cesium zirconium chloride(110) surface (Fm-3m), slab thickness = 14.6 Å by HSEsol -> calculated E_gap 4.97 eV [experimental value: Cs2ZrCl6 (Fm-3m): optical gap = 4.77 eV (nanostructure, UV-visible absorption onset)]
TiNb (P4/mmm) by HSE06 -> calculated E_gap 0.00 eV